Crystal, Symmetry, System, Method, Remark, Result, lab value
zinc-blende gallium nitride, -, -, GGA-PBEsol, without LO-TO splitting, top zone-centre optical mode 534 cm⁻¹, highest zone-centre phonon 552 cm⁻¹
orthorhombic AgCuCoSn, Pmm2, +3% [010]/[100] shear strain, GGA-PBE, -, computed band gap 0.0 eV, -
C14 Laves phase TiFe2, P63/mmc, -, r²SCAN, doubtful, net magnetization 1.1 μ_B/atom, -
monoclinic Y2Sc2AlN5, Cm, -, GGA-PBEsol, -, Al-site bond length averaged over the 6 nearest neighbours 2.250 Å, -
monoclinic Ti3N2O3, Cm, (010)-plane biaxial strain: -0.5%, r²SCAN, -, CBM effective mass 0.95 m_e, -
rhombohedral Si5Ge2Sn3, R3m, at 1.5 GPa, GGA-PBEsol, -, cell parameter a 4.049 Å; c lattice constant 50.39 Å; theoretical density 4.468 g cm⁻³; average nearest-neighbour interatomic distance 2.444 Å; minimum first-shell distance around Ge 2.440 Å; longest Ge–X distance (X = first-shell neighbor) 2.627 Å, -
monoclinic HfZrTi2Si8, Cm, (001)-plane biaxial strain: +0.5%, GGA-PBE, -, cell parameter a 7.272 Å; lattice parameter b 7.278 Å; c lattice constant 7.298 Å; theoretical density 5.240 g cm⁻³; average nearest-neighbour interatomic distance 2.548 Å; minimum first-shell distance around Si 2.414 Å, -
LiLaIn6, P4/mmm, -, MACE-MPA-0 (machine-learned potential), -, enthalpy of formation -0.3 eV per atom, -
orthorhombic Co5Zn3Ge2, Cmcm, -, GGA-PBE, -, enthalpy of formation 0.0 eV per atom, -
monoclinic InGa2AlO6, Cm, (001)-plane biaxial strain: +1.6%, GGA-PBEsol, -, elastic strain energy 5.056 meV per atom; mean biaxial stress (tension positive) 4.761 GPa, -
rhombohedral Ge3Sn3N8, R-3m, (11-20)-plane biaxial strain: -1%, HSE06@PBE, -, computed E_g (direct) 1.658 eV, -
monoclinic As2Sb2Se3Te3, C2/m, -, DFT-LDA, -, enthalpy of formation -0.1 eV per atom, -
orthorhombic Ga2AlP3, Imm2, -, GGA-PBEsol, doubtful, CBM effective mass 0.36 m_e, -
SrHgPBr, Pmm2, -1% uniaxial strain along [001], PET-OMAD-S+D3(BJ) (machine-learned potential), -, volume per atom 26 Å^3/atom, -
Sr2SnRuO6, P4/mmm, -, HSE, -, largest single-site spin moment (m_max) 1.494 Bohr magnetons, -
tetragonal NiCuAl2, P4/mmm, (100)-plane biaxial strain: -1%, MACE-MPA-0 (machine-learned potential), -, lowest optical phonon frequency at Γ (imaginary shown as negative) 136.0 cm⁻¹, -
hexagonal HgAl3, P-6m2, -, DFT-LDA, -, volume per atom 17 Å^3/atom, -
La2CoTiO6, Fm-3m, -, LDA (VWN), -, D(E_F) 0.217 states/eV per atom; spin polarization near the Fermi level 99.80 %; largest single-site spin moment (m_max) 0.865 Bohr magnetons, "La2CoTiO6 (P21/c): ordered moment 2.88 μB (for Co, 1.5 K, neutron powder diffraction)"
akimotoite (magnesium metasilicate), R-3, (0001)-plane biaxial strain: +1.5%, GGA-PBEsol, -, lowest optical phonon frequency at Γ (imaginary shown as negative) 275.6 cm⁻¹, -
LuScSi2O7, C2, +1.6% biaxial strain in the (010) plane, GGA-PBE, -, computed E_g (direct) 4.742 eV, -
rhombohedral Li2ZrWO6, R3, (0001)-plane biaxial strain: -1.5%, GGA-PBE, -, volume per atom 11 Å^3/atom, -
orthorhombic HfTa2C3, Immm, (001)-plane biaxial strain: -1.5%, PW91, -, N(E) within ~0.2 eV of E_F 0.282 states/eV per atom; elastic strain energy 11.04 meV per atom; mean biaxial stress (tension positive) -10.24 GPa, -
orthorhombic Al3P2As, Pmm2, -, GGA-PBE, -, static k value 11, -
orthorhombic MnCoPdNi, Pmm2, -, GGA-PBE, -, net magnetization 1.6 μ_B/atom, -
orthorhombic HfGeSi2O8, P2221, -, GGA-PBE, -, hole effective mass (harmonic mean over directions) 2.060 m_e; E − E(C222 ordering) -32.24 meV per atom, -
trigonal AuSbSe2, P3m1, -, GGA-PBEsol, without LO-TO splitting, top zone-centre optical mode 203 cm⁻¹, -
lead iodide, -, freestanding sheet, GGA-PBEsol, -, cell parameter a 4.535 Å; average nearest-neighbour interatomic distance 3.213 Å; height difference Δz between the highest and lowest atoms 3.726 Å, -
monoclinic Fe2CoPt, P2/m, -, r²SCAN, -, net magnetization 2.0 μ_B/atom, -
AgAlTe2, P-3m1, -, PET-OMat-S (machine-learned potential), -, volume per atom 25 Å^3/atom, AgAlTe2 (I-42d): volume 29.31 Å³/atom (diffraction)
RbNiHfF7, Cmcm, -, PBE+U, -, cell parameter a 6.526 Å; lattice parameter b 11.29 Å; c lattice constant 8.080 Å, -
HgBe3S4, Cm, -, SevenNet-0 (machine-learned potential), without LO-TO splitting, top zone-centre optical mode 534 cm⁻¹, -
monoclinic IrPtSi2, P21/m, (100)-plane biaxial strain: +1.5%, GGA-PBEsol, -, computed band gap 0.0 eV, -